According to DFT (LDA), CdMg3O4 [Cmmm, orthorhombic] has a volume of 10 Å3/atom.

At the r²SCAN+D3(BJ) level, Ti2Mo2S5Se3 [P3m1, trigonal] shows a volume of 19 Å3/atom.

At the PET-MAD-S 1.6 (machine-learned potential) level, Pb2SnSSe2 [P-3m1] shows a volume of 28 Å3/atom.

At the DFT-r2SCAN level, CdZn3Te4 [R3m] shows a volume of 30 Å3/atom.

According to DFT-r2SCAN, TiNi4Ga [F-43m, cubic] has a volume of 12 Å3/atom.

According to DFT-r2SCAN, GeSi7 [Cmm2, orthorhombic] has a volume of 22 Å3/atom.

According to DFT-PBEsol, Ge3C [R3m] (-0.75% uniaxial strain along [11-20]) has a volume of 17 Å3/atom.

At the DFT-PBEsol level, CaZnPb2As4 [I-4, tetragonal] shows a volume of 30 Å3/atom.

According to SevenNet-l3i5 (machine-learned potential), GaB2P2Sb [P3m1, trigonal] (at a pressure of 10 GPa) has a volume of 15 Å3/atom.

At the DFT-PBEsol level, Cs2KCl3 [P-3m1, trigonal] shows a volume of 37 Å3/atom.

According to r²SCAN+D3(BJ)-ATM, RbKZnSn [P2_1/m, monoclinic] ((001) biaxial strain, ε = +2.4%) has a volume of 37 Å3/atom.

According to OFR2, Sr2LuBiO6 [Fm-3m] has a volume of 15 Å3/atom.

At the SevenNet-l3i5 (machine-learned potential) level, Al5As3Se3 [Pmm2, orthorhombic] shows a volume of 25 Å3/atom.

At the DFT-r2SCAN level, cubic hafnium(IV) nitride [I-43d, cubic] shows a volume of 11 Å3/atom. Measurements on it find a volume of 10.75 Å³/atom (diffraction).

At the DFT (LDA) level, B2AsSb [R3m] shows a volume of 15 Å3/atom.

At the DFT-PBEsol level, TaNb3Ni2 [Amm2] (-2.4% biaxial strain in the (100) plane) shows a volume of 15 Å3/atom.

According to DFT (LDA), Al4PAs2Sb [Pmm2, orthorhombic] has a volume of 23 Å3/atom.

According to DFT-PBEsol, Ba2Ra4As3I3 [P-1] has a volume of 43 Å3/atom.

At the DFT (LDA) level, Mg2SCl2 [R-3m, rhombohedral] shows a volume of 19 Å3/atom.

At the PET-OMat-S (machine-learned potential) level, Pb5S4Te [R-3m, rhombohedral] ((11-20) biaxial strain, ε = +2%) shows a volume of 29 Å3/atom.

According to DFT (LDA), Li4Se3S [P3m1, trigonal] has a volume of 17 Å3/atom.

At the PET-OMat-S (machine-learned potential) level, Zn4InGaO7 [P6_3/mmc, hexagonal] (+1% axial strain in the [1-100] direction) shows a volume of 12 Å3/atom.

According to HISS, Zr2AgAuZn2 [P-6m2, hexagonal] (at a pressure of 7.5 GPa) has a volume of 17 Å3/atom.

According to EAM (force field), TaPtCu4 [F-43m] has a volume of 13 Å3/atom.